{"formula": "tistarite (Ti2O3)", "case": "under biaxial strain of -1% in the (10-10) plane", "experiment": "unstrained Ti2O3 (R-3c): volume = 10.53 Å³/atom (diffraction)", "xc": "GFN1-xTB (tight binding)", "volume [Å³ per atom]": 9.4}
{"formula": "LiMnAsO4", "sg": "I-4, tetragonal", "case": "under uniaxial strain of -0.8% in the [001] direction", "xc": "PET-OMat-S (machine-learned potential)", "volume [Å³ per atom]": 14.2}